Relaxed structures from a DFT study of Sr on W's site in WO3 (P21/c)

They can include metastable forms and reference structures, such as a clean host or a free molecule. Learned potentials proposed many of the starting structures, and made any amorphous part.

A periodic cell (O48SrW15, charge -2), relaxed in r2SCAN with forces of up to 0.27 eV/Å left:
64
Lattice="0 -10.3897 0 10.5708 0 0.0118 5.0934 -5.1948 7.7434" pbc="T T T"
O 9.312 -6.902 0.041
O 6.626 -3.422 0.024
O 9.383 -1.657 0.043
O 3.865 -6.908 0.062
O 2.399 -11.002 1.498
O 7.658 -5.351 1.53
O 10.219 -10.088 1.585
O 5.049 -4.936 1.58
O 7.676 -10.696 1.685
W 6.53 -9.306 1.69
O 2.219 -5.647 1.716
W 1.155 -3.914 1.722
O 5.009 -10.292 1.755
Sr 1.69 -8.824 1.815
O 10.222 -4.918 1.79
W 6.764 -3.726 1.853
W 3.765 -11.844 2.203
W 9.414 -11.499 2.194
O 7.848 -7.977 2.163
W 3.918 -6.138 2.179
O 2.87 -3.12 2.226
O 8.255 -2.755 2.193
O 5.469 -2.396 2.186
O 10.881 -2.323 2.208
O 5.268 -7.705 2.267
W 9.037 -6.518 2.261
O 10.538 -7.392 2.439
O 3.87 -8.101 2.503
O 6.566 -4.213 3.727
O 6.532 -9.497 3.827
O 3.642 -11.349 3.898
O 9.341 -11.194 3.927
O 3.886 -5.862 3.909
O 11.8 -4.274 3.864
O 8.821 -6.074 3.952
O 11.857 -9.556 4.112
O 4.828 -13.14 5.274
O 7.668 -12.707 5.307
O 4.931 -8.007 5.514
O 10.156 -7.959 5.479
W 6.388 -14.013 5.617
O 10.232 -13.199 5.61
O 12.826 -12.819 5.643
W 6.522 -9.168 5.557
O 7.531 -7.63 5.606
O 12.898 -7.537 5.584
W 11.816 -3.978 5.601
W 11.682 -8.914 5.725
O 5.292 -10.605 5.989
O 10.575 -5.407 5.99
O 5.337 -5.343 6.014
W 9.211 -11.738 6.087
W 14.304 -11.618 6.094
O 7.932 -10.238 6.051
W 14.541 -6.51 6.07
W 9.001 -6.403 6.077
O 13.236 -5.032 6.113
O 13.214 -10.209 6.239
O 7.905 -4.99 6.158
O 10.564 -10.55 6.254
O 6.351 -13.622 7.328
O 11.606 -14.082 7.72
O 6.36 -8.855 7.729
O 9.133 -6.934 7.743

A periodic cell (O120SrW39, charge -2), relaxed in r2SCAN with forces of up to 0.22 eV/Å left:
160
Lattice="5.0934 -10.3897 7.7434 -10.3788 -5.1948 -7.7494 5.4774 -10.3897 -7.7316" pbc="T T T"
Sr -3.177 -14.094 -13.575
O -1.111 -16.601 -11.559
O -6.552 -11.264 -11.528
O -3.664 -14.816 -11.319
W 1.524 -14.205 -9.957
O 0.017 -13.171 -9.988
O 0.029 -18.42 -9.949
O -2.582 -18.02 -9.926
O -5.282 -13.168 -9.9
O -2.562 -12.781 -9.91
W -3.756 -14.168 -9.71
O 0.458 -15.809 -9.461
O -4.858 -10.591 -9.459
W -1.063 -22.008 -9.403
O -2.234 -20.61 -9.364
W -1.079 -16.801 -9.41
W -6.386 -11.602 -9.406
W -1.07 -11.593 -9.389
O -2.234 -10.212 -9.393
O -2.193 -15.41 -9.253
O -7.552 -10.198 -9.35
O -4.872 -15.803 -9.222
O 1.471 -19.171 -7.766
O 1.522 -13.979 -7.81
O -3.742 -8.754 -7.832
O -6.309 -6.953 -7.775
O -1.057 -22.463 -7.71
O -1.067 -17.278 -7.703
O -3.789 -13.932 -7.66
O -6.411 -12.018 -7.698
O -1.097 -12.025 -7.696
O 4.231 -11.987 -7.704
O -7.931 -5.837 -6.23
O -0.186 -20.512 -6.062
O -2.741 -15.825 -6.107
W 1.612 -14.215 -6.062
O -5.318 -10.169 -6.085
O -0.067 -10.173 -6.064
W 1.482 -9.242 -6.076
W -3.675 -9.004 -6.091
O 2.462 -21.111 -6.032
W 1.254 -19.43 -6.04
O 2.563 -15.832 -6.036
O -0.076 -15.351 -6.04
O 5.176 -15.4 -6.036
O 2.575 -10.687 -6.02
O -2.675 -10.618 -6.046
O 5.137 -10.147 -5.992
O -5.342 -5.121 -6.048
W -4.003 -14.344 -5.86
O 2.976 -18.476 -5.571
O -2.307 -18.386 -5.6
O 0.343 -17.944 -5.557
W -1.208 -16.691 -5.623
O 3.043 -13.227 -5.64
O 0.37 -12.789 -5.611
W -6.399 -11.516 -5.57
O -2.191 -8.026 -5.628
O -4.844 -7.654 -5.602
W -0.979 -6.487 -5.555
W -1.221 -22.161 -5.462
W 4.057 -17.006 -5.545
O -2.299 -13.2 -5.52
O -4.989 -12.761 -5.515
O 5.724 -12.794 -5.53
W -1.219 -11.776 -5.531
W 4.297 -11.582 -5.529
O -7.489 -8.289 -5.473
O 2.996 -8.057 -5.546
O 0.444 -7.587 -5.546
W -6.583 -6.702 -5.543
O 0.331 -22.897 -5.253
O -3.861 -14.654 -4.012
O 1.422 -19.855 -3.942
O -1.27 -16.515 -3.876
O 6.673 -14.677 -3.885
O 1.412 -14.589 -3.939
O -6.551 -11.196 -3.855
O -3.834 -9.433 -3.937
O 1.404 -9.449 -3.904
O -3.881 -4.268 -3.933
O 4.076 -21.451 -3.835
O 4.044 -16.612 -3.829
O 4.122 -11.367 -3.775
O -1.15 -11.337 -3.824
O -1.179 -6.197 -3.831
O -5.506 -13.138 -2.434
O -2.719 -12.774 -2.356
O -0.165 -18.407 -2.296
W 1.333 -19.409 -2.232
W 6.651 -19.419 -2.205
O 5.123 -18.416 -2.171
O -2.785 -18.019 -2.21
O 2.519 -18.025 -2.202
O 7.793 -17.997 -2.18
W 1.348 -14.222 -2.216
W 6.632 -14.223 -2.187
O -0.169 -13.213 -2.151
O 5.115 -13.208 -2.176
O 2.501 -12.838 -2.181
W -3.942 -9.028 -2.234
W 1.346 -9.033 -2.199
O -0.177 -8.032 -2.169
O -2.773 -7.624 -2.183
O 2.501 -7.625 -2.182
W 1.349 -3.834 -2.216
O -0.186 -2.836 -2.207
O -2.778 -2.437 -2.192
W -3.97 -14.089 -2.076
O -5.031 -15.804 -1.825
O 0.282 -15.833 -1.751
O 5.569 -20.995 -1.675
O 8.157 -20.611 -1.703
W -1.269 -16.805 -1.699
W 4.031 -16.827 -1.668
O 5.552 -15.815 -1.679
O -2.407 -15.42 -1.681
O 2.874 -15.432 -1.698
W -1.27 -11.618 -1.671
O -5.007 -10.615 -1.707
O -2.415 -10.214 -1.685
O 2.847 -10.236 -1.678
W -1.273 -6.427 -1.673
O 0.259 -5.427 -1.698
O -2.416 -5.024 -1.712
W 4.029 -11.622 -1.639
O 0.261 -10.605 -1.63
O -4.061 -13.8 -0.362
O 6.65 -19.201 -0.04
O 4.009 -17.229 0.044
O 1.296 -14.065 -0.048
O 6.578 -13.901 -0.05
O 1.403 -8.678 -0.044
O -1.333 -6.829 0.04
O 1.281 -3.572 -0.028
O 3.876 -12.109 0.055
O -1.39 -12.023 0.052
O 7.614 -15.803 1.582
O -0.236 -10.069 1.597
O 2.332 -5.5 1.635
O 2.429 -15.88 1.668
O 5.007 -15.351 1.715
W 1.257 -14.535 1.65
W 6.686 -14.269 1.666
O 2.364 -10.585 1.656
O 4.937 -10.226 1.663
W 1.465 -8.996 1.683
W 1.204 -3.993 1.676
O 2.613 -13.188 2.189
O 0.03 -12.865 2.209
O 5.355 -12.824 2.193
W 3.84 -11.83 2.181
W -1.382 -11.312 2.164
O 2.849 -7.983 2.217
O 0.157 -7.579 2.159
O -1.368 -13.258 2.437
O 6.52 -14.633 3.822
O 1.216 -9.414 3.807
O 3.792 -11.4 3.882
W 3.86 -11.616 6.05

A periodic cell (O120SrW39), relaxed in r2SCAN with forces of up to 0.13 eV/Å left:
160
Lattice="5.0934 -10.3897 7.7434 -10.3788 -5.1948 -7.7494 5.4774 -10.3897 -7.7316" pbc="T T T"
Sr -3.916 -14.403 -14.048
O -1.063 -16.534 -11.554
O -3.765 -14.764 -11.576
O -6.457 -11.186 -11.479
O 0.017 -18.384 -9.963
W -3.76 -14.192 -9.95
W 1.615 -14.228 -9.951
O -5.279 -13.158 -9.959
O -2.559 -12.813 -9.985
O -2.606 -17.972 -9.949
O 0.046 -13.214 -9.931
W -1.113 -21.924 -9.35
O -2.253 -20.544 -9.403
W -1.065 -16.77 -9.417
O 0.462 -15.786 -9.437
O -2.239 -15.396 -9.374
W -0.992 -11.696 -9.433
W -6.342 -11.58 -9.376
O -4.822 -10.586 -9.414
O -2.198 -10.238 -9.447
O -4.863 -15.772 -9.333
O -7.528 -10.189 -9.329
O 1.514 -19.12 -7.793
O 1.531 -13.967 -7.805
O -3.769 -13.893 -7.784
O -3.749 -8.779 -7.817
O -1.103 -17.246 -7.719
O 4.182 -12.112 -7.684
O -6.373 -12.038 -7.675
O -1.109 -12.047 -7.72
O -6.255 -6.989 -7.73
O -1.173 -22.319 -7.647
O 4.206 -10.074 -6.17
O -7.833 -5.695 -6.245
O 2.568 -20.963 -6.066
W 1.432 -19.498 -6.084
O -2.659 -15.77 -6.111
O -0.098 -15.389 -6.122
W -3.836 -14.383 -6.101
W 1.394 -14.375 -6.098
O -2.559 -10.532 -6.052
O 2.794 -10.476 -6.139
O -5.308 -10.224 -6.064
O 0.129 -10.216 -6.071
W -3.866 -9.117 -6.091
O -5.311 -4.995 -6.058
O -0.13 -20.424 -6.044
O 2.608 -15.766 -6.034
O 5.236 -15.339 -6.013
W 1.378 -8.909 -6.048
O -2.311 -18.357 -5.556
O 2.996 -18.357 -5.553
O 0.384 -12.798 -5.611
O 5.768 -12.673 -5.558
W -1.179 -11.745 -5.556
O -4.819 -7.604 -5.598
O 0.347 -7.491 -5.597
O 3.11 -23.589 -5.523
O 0.401 -17.919 -5.526
W -1.175 -16.965 -5.539
W 4.131 -16.93 -5.52
O 2.979 -13.264 -5.487
O -2.292 -13.169 -5.518
O -4.876 -12.794 -5.52
W 4.139 -11.92 -5.468
W -6.405 -11.815 -5.505
O -7.48 -8.167 -5.455
O -2.275 -7.987 -5.537
O 2.961 -7.903 -5.486
W -6.52 -6.596 -5.537
W -1.326 -6.455 -5.545
W -1.187 -22.028 -5.431
O 0.343 -22.848 -5.343
O -3.89 -14.738 -3.978
O 1.471 -19.845 -3.924
O 1.36 -14.632 -3.927
O 6.659 -14.609 -3.891
O -3.868 -9.44 -3.928
O 1.436 -9.379 -3.922
O -3.868 -4.212 -3.931
O 4.096 -21.71 -3.827
O 4.094 -16.552 -3.805
O -1.235 -16.53 -3.834
O -6.447 -11.405 -3.786
O 4.094 -11.418 -3.785
O -1.12 -11.324 -3.849
O -1.24 -6.136 -3.82
O -2.661 -12.857 -2.437
O -0.132 -18.447 -2.254
W -3.652 -14.347 -2.277
W 1.5 -19.492 -2.209
W 6.668 -19.396 -2.183
O -2.765 -17.977 -2.167
O 2.536 -18.012 -2.202
O 7.857 -18.001 -2.191
W 1.357 -14.202 -2.224
W 6.61 -14.152 -2.19
O -0.161 -13.204 -2.169
O 5.074 -13.186 -2.171
O 2.502 -12.806 -2.206
W -3.952 -9.003 -2.232
W 1.379 -8.992 -2.207
O -0.172 -8.005 -2.189
O -2.762 -7.623 -2.19
O 2.51 -7.587 -2.168
W 1.367 -3.813 -2.19
O -0.158 -2.812 -2.175
O -2.75 -2.421 -2.21
O 5.146 -18.382 -2.149
O -5.436 -13.269 -1.959
O 5.553 -20.982 -1.662
W -1.104 -16.997 -1.684
W 4.047 -16.787 -1.654
O 0.267 -15.812 -1.684
O 5.551 -15.774 -1.65
O 2.862 -15.411 -1.703
W -1.237 -11.587 -1.703
O -5.039 -10.572 -1.665
O 0.27 -10.582 -1.673
O -2.444 -10.244 -1.725
O 2.848 -10.205 -1.69
W -1.234 -6.44 -1.665
O 0.266 -5.401 -1.685
O -2.412 -5.029 -1.702
O 8.15 -20.616 -1.628
O -4.99 -15.807 -1.64
O -2.369 -15.415 -1.593
W 4.021 -11.596 -1.626
O -4.568 -13.398 -0.771
O 1.324 -13.955 -0.057
O 6.551 -13.88 -0.058
O 1.353 -8.73 -0.052
O 6.644 -19.042 -0.037
O -1.361 -12.026 -0.002
O -1.299 -6.807 0.047
O 1.355 -3.558 0
O 3.943 -17.184 0.056
O 3.919 -12.036 0.068
O 7.644 -15.69 1.648
W 6.49 -14.316 1.649
O 5.021 -10.172 1.627
O -0.261 -10.134 1.619
W 1.235 -9.155 1.65
O 2.391 -15.75 1.712
O 4.984 -15.32 1.689
W 1.159 -14.24 1.666
O 2.417 -10.56 1.707
O 2.427 -5.457 1.68
W 1.343 -4.017 1.695
O 0.225 -12.697 2.12
O 2.804 -13.179 2.224
O 5.47 -12.713 2.212
W 3.907 -11.751 2.236
W -1.447 -11.737 2.191
O 2.817 -7.998 2.224
O 0.196 -7.548 2.172
O 6.516 -14.593 3.847
O 1.218 -9.406 3.841
O 3.887 -11.325 3.944
W 3.875 -11.605 6.106

A periodic cell (O48SrW15), relaxed in r2SCAN with forces of up to 0.44 eV/Å left:
64
Lattice="0 -10.3897 0 10.5708 0 0.0118 5.0934 -5.1948 7.7434" pbc="T T T"
O 9.532 -6.935 0.015
O 9.169 -1.633 0.038
O 3.969 -6.744 0.121
O 2.551 -10.746 0.944
Sr 1.106 -8.766 1.248
O 7.63 -5.375 1.419
W 6.578 -3.915 1.51
W 6.506 -9.127 1.693
O 4.977 -4.815 1.659
W 1.188 -3.937 1.684
O 7.486 -10.622 1.752
O 9.934 -10.193 1.777
O 4.905 -10.072 1.806
O 2.369 -5.299 1.781
O 10.195 -4.907 1.794
O 2.68 -2.654 2.048
O 8.059 -7.97 2.101
O 7.953 -2.797 2.1
W 3.954 -11.733 2.185
O 5.545 -7.437 2.207
O 10.667 -2.363 2.228
W 9.178 -11.69 2.289
W 4.013 -6.451 2.318
W 9.106 -6.467 2.344
O 5.419 -2.342 2.3
O 2.928 -7.809 2.41
O 10.61 -7.28 2.659
O 6.515 -9.298 3.849
O 6.611 -4.349 3.763
O 3.685 -11.329 3.888
O 11.951 -9.645 3.857
O 11.793 -4.088 3.859
O 8.977 -11.48 4.047
O 4.065 -5.952 4.045
O 8.748 -6.016 4.024
O 4.871 -13.231 5.333
O 10.253 -8.062 5.304
O 12.956 -7.635 5.448
W 6.344 -3.882 5.403
W 11.865 -9.092 5.479
O 10.117 -13.215 5.614
W 6.407 -8.995 5.574
O 4.949 -7.907 5.589
W 11.66 -3.777 5.58
O 12.85 -12.785 5.688
O 7.629 -7.639 5.694
O 7.46 -12.967 5.932
O 5.323 -10.606 5.91
O 10.609 -5.425 5.907
W 9.284 -6.659 6.006
W 14.413 -11.652 6.075
W 9.097 -11.584 6.141
O 10.594 -10.583 6.061
O 7.873 -10.251 6.096
W 14.362 -6.369 6.104
O 13.162 -5.027 6.083
O 13.256 -10.249 6.219
O 5.332 -5.224 6.336
O 7.904 -5.114 6.363
O 11.617 -8.63 7.561
O 8.169 -15.004 7.736
O 11.579 -14.012 7.695
O 6.272 -8.842 7.686
O 9.395 -7.007 7.701

A periodic cell (O120SrW39), relaxed in r2SCAN with forces of up to 0.13 eV/Å left:
160
Lattice="5.0934 -10.3897 7.7434 -10.3788 -5.1948 -7.7494 5.4774 -10.3897 -7.7316" pbc="T T T"
O -1.112 -16.477 -11.663
O -3.681 -14.67 -11.686
O -6.618 -11.202 -11.504
W -3.767 -14.169 -10.054
O 0.025 -18.378 -10.011
W 1.615 -14.274 -9.958
O 0.061 -13.224 -9.954
O -5.289 -13.13 -10.04
O -2.543 -12.785 -9.982
O -2.564 -17.991 -9.93
W -1.086 -16.769 -9.462
O 0.481 -15.798 -9.545
O -4.824 -10.586 -9.487
W -1.088 -21.972 -9.394
O -4.835 -15.746 -9.439
O -2.227 -15.377 -9.449
W -0.975 -11.725 -9.433
W -6.353 -11.566 -9.404
O -2.17 -10.224 -9.392
O -2.224 -20.591 -9.316
O -7.534 -10.169 -9.323
O -3.819 -13.869 -7.87
O 1.461 -19.188 -7.801
O -1.047 -17.161 -7.755
O 1.491 -13.96 -7.818
O -3.808 -8.761 -7.834
O -6.119 -7.044 -7.783
O -0.935 -22.482 -7.7
O 4.131 -12.083 -7.712
O -6.351 -11.991 -7.699
O -1.062 -12.042 -7.712
O -7.753 -5.451 -6.8
Sr 1.313 -24.265 -6.688
O -2.67 -15.728 -6.191
W -3.808 -14.329 -6.19
O 2.578 -21.015 -6.079
W 1.445 -19.586 -6.085
O 2.587 -15.805 -6.103
W 1.545 -14.316 -6.092
O -2.685 -10.564 -6.119
O 4.981 -10.23 -6.119
W -3.796 -9.152 -6.111
O -0.13 -20.482 -6
O 5.201 -15.37 -6.024
O -0.085 -15.339 -6.018
O 2.47 -10.633 -6.03
O -5.349 -10.133 -6.029
W 1.439 -9.168 -6.047
O -0.152 -10.137 -5.944
O -2.313 -18.294 -5.66
O -2.354 -13.14 -5.65
O -7.673 -7.827 -5.666
O 2.98 -18.385 -5.596
W -1.095 -16.88 -5.552
O 2.905 -13.187 -5.601
O 2.923 -7.962 -5.583
O -2.338 -7.914 -5.631
W -6.388 -6.545 -5.623
O 0.374 -17.949 -5.518
W 4.117 -16.964 -5.531
O -4.932 -12.761 -5.531
O 0.321 -12.771 -5.536
O 5.594 -12.808 -5.48
W -1.157 -11.753 -5.512
W -6.427 -11.725 -5.528
W 4.172 -11.653 -5.509
O -4.919 -7.569 -5.507
O 0.334 -7.551 -5.527
W -1.145 -6.507 -5.535
O 3.185 -23.581 -5.431
W -1.25 -22.075 -5.427
O 0.282 -22.865 -5.189
O -3.749 -14.704 -4.015
O 1.554 -19.867 -3.928
O 1.419 -14.604 -3.918
O 6.763 -14.604 -3.903
O -3.801 -9.401 -3.937
O 1.433 -9.399 -3.883
O -3.791 -4.208 -3.94
O 4.132 -21.659 -3.778
O 4.023 -16.551 -3.822
O -1.277 -16.51 -3.825
O -1.349 -11.47 -3.777
O -6.547 -11.337 -3.81
O 4.027 -11.292 -3.781
O -1.269 -6.152 -3.817
W -4.026 -14.296 -2.353
O -0.105 -18.477 -2.349
O -5.461 -13.23 -2.327
O 5.116 -13.169 -2.255
W 1.551 -19.521 -2.213
W 6.62 -19.39 -2.18
O 5.112 -18.381 -2.183
O -2.735 -17.978 -2.166
O 2.53 -17.997 -2.178
W 1.347 -14.169 -2.222
W 6.622 -14.173 -2.207
O -0.218 -13.22 -2.199
O 2.499 -12.78 -2.191
W -3.947 -8.999 -2.233
W 1.371 -8.994 -2.176
O -0.186 -8.006 -2.194
W 1.376 -3.788 -2.211
O -0.123 -2.729 -2.222
O -2.747 -2.396 -2.208
O 7.805 -17.994 -2.101
O -2.766 -7.613 -2.136
O 2.494 -7.589 -2.134
O -2.885 -12.999 -1.795
O -5.025 -10.605 -1.761
O 5.58 -21.005 -1.685
W -1.036 -17.052 -1.743
W 4.027 -16.763 -1.67
O 0.275 -15.807 -1.733
O 5.561 -15.777 -1.725
O 2.857 -15.38 -1.68
W 4.036 -11.569 -1.679
O 0.227 -10.606 -1.704
O -2.464 -10.278 -1.677
W -1.22 -6.44 -1.674
O 0.266 -5.385 -1.747
O -2.399 -5.003 -1.671
O 8.159 -20.588 -1.641
W -1.26 -11.622 -1.63
O 2.841 -10.196 -1.634
O -4.999 -15.685 -1.511
O -2.448 -15.517 -1.391
O 1.304 -13.903 -0.081
O 6.509 -13.875 -0.089
O 1.29 -8.727 -0.058
O 1.225 -3.542 -0.059
O 6.535 -19.179 -0.023
O 4.012 -17.155 0.039
O -2.104 -14.98 -0.05
O 4.005 -12.004 0.023
O -1.25 -6.808 0.039
O -1.25 -11.988 0.092
O 7.683 -15.696 1.535
O 2.448 -15.692 1.644
W 1.293 -14.283 1.636
W 6.572 -14.276 1.626
O 5.016 -10.123 1.643
O -0.214 -15.326 1.687
O 5.037 -15.31 1.749
O 2.432 -10.522 1.676
O -0.26 -10.091 1.682
W 1.26 -9.135 1.657
O 2.441 -5.291 1.665
W 1.226 -3.942 1.653
O 2.829 -13.11 2.182
O 0.297 -12.687 2.203
O 5.489 -12.694 2.207
W 3.97 -11.695 2.223
O 2.765 -7.899 2.161
O 0.178 -7.544 2.212
W -1.307 -11.765 2.254
O 6.584 -14.561 3.827
O 1.255 -9.373 3.84
O 3.93 -11.256 3.936
W 3.789 -11.629 6.086

A periodic cell (O48SrW15, charge +2), relaxed in r2SCAN with forces of up to 0.24 eV/Å left:
64
Lattice="0 -10.3897 0 10.5708 0 0.0118 5.0934 -5.1948 7.7434" pbc="T T T"
O 9.51 -6.891 0.039
O 9.215 -1.822 0.046
O 3.913 -6.896 0.128
O 4.176 -1.83 0.052
O 0.336 -7.058 0.418
O 2.81 -10.664 1.43
Sr 0.959 -9.401 1.401
O 7.639 -5.433 1.529
O 9.304 -10.169 1.587
O 4.963 -4.968 1.566
W 6.387 -3.913 1.576
O 7.896 -10.56 1.651
O 5.316 -10.273 1.694
W 6.52 -8.964 1.723
O 10.23 -4.763 1.718
W 1.263 -3.932 1.678
O 2.347 -5.399 1.762
O 10.794 -7.174 1.856
W 3.941 -11.789 2.095
O 10.914 -2.178 2.126
O 5.485 -7.531 2.163
W 9.023 -6.334 2.242
O 8.127 -3.023 2.228
O 2.889 -2.848 2.248
O 5.636 -2.389 2.237
O 2.808 -7.99 2.343
O 8.154 -7.934 2.289
W 3.796 -6.579 2.268
W 9.196 -1.611 2.309
O 6.503 -4.456 3.739
O 6.582 -9.421 3.821
O 3.905 -11.324 3.899
O 11.723 -9.663 3.882
O 9.142 -5.995 3.944
O 11.775 -4.172 3.854
O 9.15 -11.589 4.004
O 3.966 -6.12 3.966
O 10.27 -7.955 5.422
W 6.447 -3.986 5.409
O 5.017 -13.253 5.538
W 11.718 -9.059 5.504
W 6.598 -9.045 5.534
O 7.74 -7.664 5.521
O 12.996 -7.742 5.465
O 12.998 -12.874 5.581
O 5.065 -7.973 5.585
W 11.833 -3.873 5.586
O 10.286 -13.231 5.699
O 7.63 -13.034 5.677
W 3.894 -11.565 5.766
O 5.36 -10.58 5.999
O 7.917 -10.351 6.042
O 13.228 -10.325 6.124
W 14.441 -6.547 6.116
W 9.191 -6.446 6.131
O 10.644 -5.388 6.115
O 13.218 -5.142 6.073
W 9.164 -11.732 6.163
O 10.571 -10.599 6.156
O 7.897 -5.146 6.238
O 5.343 -5.341 6.306
O 11.667 -8.696 7.628
O 11.821 -13.905 7.741
O 6.504 -8.788 7.71

A periodic cell (O120SrW39, charge +2), relaxed in r2SCAN with forces of up to 0.15 eV/Å left:
160
Lattice="5.0934 -10.3897 7.7434 -10.3788 -5.1948 -7.7494 5.4774 -10.3897 -7.7316" pbc="T T T"
Sr -3.924 -14.61 -14.237
O -3.803 -14.712 -11.689
O -6.285 -11.316 -11.573
O -0.993 -16.588 -11.538
W -3.734 -14.264 -10.025
O -5.249 -13.195 -9.968
O -2.54 -12.869 -10.003
O 0.067 -18.413 -9.933
O -2.547 -18.045 -9.94
W 1.573 -14.224 -9.949
O 0.08 -13.196 -9.945
W -1.038 -21.974 -9.767
O -4.805 -10.605 -9.457
O -2.221 -10.248 -9.456
O -2.191 -20.649 -9.443
W -1.031 -16.82 -9.424
O -4.847 -15.801 -9.386
O 0.479 -15.787 -9.421
O -2.236 -15.454 -9.445
W -6.29 -11.628 -9.44
W -1.078 -11.649 -9.444
O -7.48 -10.255 -9.435
O 1.534 -19.177 -7.806
O 1.536 -13.954 -7.79
O -3.765 -13.93 -7.845
O -3.737 -8.795 -7.836
O -0.9 -22.473 -7.748
O -1.079 -17.26 -7.72
O 4.173 -12.159 -7.676
O -6.33 -12.066 -7.7
O -1.106 -12.041 -7.73
O -6.274 -6.978 -7.737
O 0.508 -22.647 -7.365
O -2.66 -15.844 -6.185
W -3.796 -14.441 -6.179
O 4.186 -10.122 -6.162
O -7.778 -5.705 -6.191
O 2.575 -20.975 -6.058
W 1.446 -19.528 -6.09
O -0.104 -15.386 -6.122
W 1.356 -14.335 -6.087
O -2.565 -10.57 -6.064
O 2.779 -10.529 -6.122
O -5.284 -10.234 -6.098
W -3.846 -9.116 -6.11
O -0.148 -20.407 -6.045
O 2.59 -15.789 -6.035
O 5.251 -15.34 -6.029
O 0.092 -10.243 -6.022
W 1.358 -8.97 -6.037
O -5.266 -5.038 -6.05
O 0.396 -22.817 -5.947
W -6.374 -11.87 -5.706
O 3.021 -23.604 -5.607
W -1.369 -21.936 -5.552
O -2.271 -18.416 -5.551
O 3.018 -18.373 -5.56
O -2.279 -13.241 -5.602
O -4.853 -12.818 -5.559
O 0.394 -12.792 -5.59
O 5.781 -12.689 -5.579
W -1.23 -11.771 -5.562
O -2.23 -8.014 -5.557
O -4.771 -7.611 -5.618
O 0.397 -7.508 -5.59
O 0.432 -17.912 -5.539
W -1.145 -16.996 -5.546
W 4.053 -16.879 -5.54
O 2.991 -13.316 -5.472
O -7.448 -8.207 -5.456
O 3.007 -7.93 -5.544
W -6.482 -6.642 -5.517
W -1.296 -6.476 -5.547
W 4.143 -11.965 -5.448
O -3.808 -14.782 -4.033
O 1.446 -19.823 -3.942
O -1.236 -16.525 -3.856
O 1.373 -14.653 -3.921
O 6.682 -14.634 -3.902
O -6.494 -11.375 -3.9
O -3.829 -9.44 -3.945
O 1.464 -9.391 -3.93
O -3.841 -4.227 -3.923
O 4.059 -21.775 -3.837
O 4.086 -16.541 -3.82
O 4.101 -11.462 -3.773
O -1.247 -11.446 -3.835
O -1.204 -6.146 -3.825
W -3.9 -14.333 -2.362
O -0.115 -18.38 -2.262
O -5.374 -13.258 -2.264
W 1.401 -19.391 -2.24
W 6.628 -19.444 -2.175
O 5.16 -18.381 -2.173
O -2.695 -18.048 -2.216
O 2.575 -18.022 -2.213
W 1.36 -14.225 -2.218
W 6.629 -14.196 -2.196
O -0.159 -13.216 -2.184
O 5.12 -13.212 -2.155
O 2.525 -12.834 -2.186
W -3.881 -9.011 -2.244
W 1.381 -9.006 -2.213
O -0.133 -7.995 -2.19
O -2.717 -7.63 -2.203
O 2.548 -7.621 -2.184
W 1.396 -3.828 -2.214
O -0.073 -2.747 -2.178
O -2.694 -2.441 -2.196
O 7.874 -18.061 -2.111
O -2.773 -12.943 -2.091
O -4.993 -10.647 -1.788
O 5.555 -21 -1.708
O 0.266 -15.795 -1.676
O 2.878 -15.423 -1.689
W -1.229 -11.632 -1.678
O 0.264 -10.607 -1.729
O -2.421 -10.265 -1.71
O 2.86 -10.227 -1.676
W -1.221 -6.409 -1.661
O 0.293 -5.387 -1.685
O -2.398 -5.034 -1.678
O 8.151 -20.649 -1.604
W -1.218 -16.846 -1.65
W 4.06 -16.793 -1.648
O 5.587 -15.802 -1.648
O -2.466 -15.464 -1.567
W 4.018 -11.619 -1.619
O -5.001 -15.696 -1.458
O 6.601 -19.115 -0.028
O 1.333 -13.955 -0.043
O 6.599 -13.896 -0.05
O -1.27 -11.998 0.042
O 1.325 -8.766 -0.049
O -1.274 -6.81 0.047
O 1.411 -3.586 -0.025
O 3.98 -17.208 0.055
O 3.935 -12.028 0.085
O 7.64 -15.745 1.634
O 5.029 -10.176 1.617
O 2.429 -5.497 1.63
O 2.448 -15.749 1.715
O 5.038 -15.333 1.672
W 1.176 -14.266 1.676
W 6.407 -14.167 1.675
O -0.281 -10.138 1.664
W 1.132 -9.074 1.671
W 1.366 -4.043 1.672
O 2.383 -10.567 1.763
O 2.862 -8.036 2.15
O 0.215 -12.734 2.156
O 5.474 -12.686 2.177
W -1.46 -11.805 2.18
W 3.788 -11.654 2.236
O 0.213 -7.524 2.163
O 2.824 -13.175 2.255
O 6.521 -14.613 3.817
O 1.242 -9.377 3.835
O 3.932 -11.285 3.956
W 3.838 -11.644 6.129
